Computed values

rVV10 run on SeOF2 (space group #11), under 2 GPa pressure finished: volume = 14 Å3/atom; vs measured: SeOF2 (Pca21) at ambient pressure: volume = 16.44 Å³/atom (diffraction)